{"formula": "BiAsSe3", "sg": "P21/m", "xc": "evGW@r2SCAN", "computed band gap [eV]": 0.89}
{"formula": "ZrPd2In", "sg": "P4/mmm", "xc": "r2SCAN", "bulk modulus [GPa]": 120}
{"formula": "Be2CdZn2Se5", "sg": "I-4m2", "xc": "TASK", "hole mass (harmonic mean over directions) [m_e]": 0.441}
{"formula": "Mg2PN3", "sg": "Cmc21", "case": "-2.4% uniaxial strain along [010]", "experiment": "unstrained Mg2PN3 (Cmc21): volume 10.87 Å³/atom (diffraction)", "xc": "r2SCAN", "volume [Å³/atom]": 10.6}